Simulation summary

Compound; Space group; Method; Remark; Result; lab value
GeSSe; P3m1; HSE06+D3(BJ); doubtful: it includes the strain energy of another functional's geometry; enthalpy of formation -0.27 eV/atom; -
Ni₂ZrSi₂; Fmmm; GGA-PBEsol; -; V/N 13.4 Å^3/atom; Ni2ZrSi2 (I4/mmm): volume 13.61 Å³/atom (diffraction)